Calculations on Al$_{2}$Fe$_{3}$Si$_{3}$ (space group No. 2) with hybrid DFT (HSE06) yield a calculated largest energy gap near the Fermi level of 1.060 eV and a calculated HOMO-LUMO gap of 1.060 eV. Experimentally, Al2Fe3Si3 (P-1) has a band gap of 0.18 eV (polycrystal, Arrhenius plot of resistivity). Calculations on a GaMgNO(1 0 0) slab (space group No. 29) (8.4 Å thick) with DFT-PBEsol yield an ionization energy of 5.1 eV. With DFT-PBEsol, we obtain for AsIn$_{4}$P$_{3}$S$_{4}$ (space group No. 8) a formation energy of -0.3 eV per atom. With PET-MAD-S 1.6 (machine-learned potential), we obtain for a neutral gallium vacancy (VGa) (6-fold site) in AlGa$_{8}$Pd$_{6}$ (space group No. 148) (supercell size: 30 atoms, reference: pure elements) an E$_{f}$ of 1.5 eV.